Computed values

PBE+U predicts that Ni<sub>4</sub>TiSiO<sub>8</sub> (space group F-43m) has a computed gap between occupied and unoccupied bands at the sampled k-points (may overestimate the band gap, reported as 0 below 0.1 eV) of 3.14 eV. MS2 predicts that elemental antimony (Sb) (space group Pm-3m) has a density of states N(E) averaged over approximately E<sub>F</sub> ± 0.2 eV of 0.471 states/eV per atom and a mean Fermi velocity ⟨v<sub>F</sub>⟩ of 16.03 10⁵ m/s. DFT-PBE gives Sr<sub>2</sub>BiTaO<sub>6</sub> (space group I4/m) a hole effective mass m<sub>h</sub>* harmonically averaged over directions of 0.449 mₑ. MACE-MPA-0+D3(BJ) (machine-learned potential) predicts that Mg2GeSiO6 (space group R3) has a formation energy per atom of -2.7 eV atom⁻¹. DFT (LDA) predicts that CrFeCl<sub>4</sub> (space group Cm) has a magnetic moment per atom of 1.3 Bohr magnetons per atom. DFT-PBEsol predicts that La<sub>2</sub>LuAlO<sub>6</sub> (space group C2/m) has a computed smallest direct gap of 3.926 eV. PBE+U predicts that GdPd<sub>6</sub>As<sub>4</sub> (space group P-6m2) has a lattice constant a of 7.403 Å and a unit-cell edge length c of 4.026 Å. DFT-r2SCAN gives löllingite-type ruthenium diarsenide (8 GPa) an atomic volume of 16 Å3/atom. Experimentally, RuAs2 (Pnnm) at ambient pressure has a volume of 16.61 Å³/atom (diffraction). DFT (LDA) predicts that WHfSTe<sub>3</sub> (space group P-3m1) has a density of states N(E) averaged over approximately E<sub>F</sub> ± 0.4 eV of 0.372 states/eV per atom. MACE-MPA-0 (machine-learned potential) predicts that ScGaN2 (space group R-3m) has an atomic volume of 11 Å3/atom. DFT-PBEsol predicts that a sheet of InGaO<sub>2</sub> (remark: doubtful) has a valence band maximum below the vacuum level of 6.3 eV. DFT-r2SCAN predicts that In<sub>2</sub>Ga<sub>3</sub>Al<sub>3</sub>N<sub>8</sub> (space group Pm) (-3% biaxial strain parallel to (001)) has an atomic volume of 11 Å3/atom. DFT-PBE gives La<sub>2</sub>ScYO<sub>6</sub> (space group P4/mmm) a computed band-gap energy of 2.0 eV. PET-OMat-S (machine-learned potential) gives rock-salt lanthanum monotelluride (+0.75% biaxial strain parallel to (110)) an atomic volume of 34 Å3/atom. In the lab, unstrained LaTe (Fm-3m) shows a volume of 33.11 Å³/atom (diffraction). DFT-PBE gives alpha-quartz SiO2 (space group P3221) (+1% biaxial strain in the (0001) plane) an atomic volume of 13 Å3/atom. In experiments on unstrained SiO2 (P3221), the volume is 12.56 Å³/atom (diffraction). optB88-vdW gives NiMoP (space group P-62m) (remark: doubtful: it includes the strain energy of another functional's geometry) a formation energy per atom of -0.2 eV atom⁻¹. DFT-PBEsol gives Ca<sub>2</sub>TiSiO<sub>6</sub> (space group P4/mmm) (uniaxially strained by +1% along [110], zero transverse strain) (remark: doubtful) an electron band mass of 0.54 mₑ. DFT-r2SCAN gives VTa<sub>2</sub>NbC<sub>4</sub> (space group Pmm2) (uniaxially strained by -2.25% along [100], zero transverse strain) an energy difference ΔE with respect to the unstrained lattice of 10.77 meV atom⁻¹ and a σ<sub>uniaxial</sub> (tensile > 0) of -14.10 GPa. HSE06@PBE gives In<sub>3</sub>GaAl<sub>2</sub>N<sub>6</sub> (space group Cm) (+1.2% biaxial strain parallel to (001)) a computed band-gap energy of 1.9 eV. DFT-PBE predicts that Ba<sub>2</sub>TiRuO<sub>6</sub> (space group P4/mmm) (6 GPa) has an atomic volume of 13 Å3/atom. PET-OMat-S (machine-learned potential) gives Pt3Ni3GeSi2 (space group I-4m2) a C44 of 51.63 GPa. PBE+D3(BJ) predicts that trigonal Mo2SSeTe2 (space group P3m1, no. 156) has an atomic volume of 21 Å3/atom. rev-vdW-DF2 predicts that Ta<sub>2</sub>WMoSe<sub>8</sub> (space group Imm2) has a formation energy per atom of -0.7 eV atom⁻¹. PET-OMat-S (machine-learned potential) predicts that Mn<sub>2</sub>PtNi<sub>5</sub> (space group Pmmm) (uniaxial strain ∥ [100]: +2%) has an energy difference ΔE with respect to the unstrained lattice of 2.214 meV atom⁻¹ and a σ<sub>uniaxial</sub> (tensile > 0) of 3.090 GPa.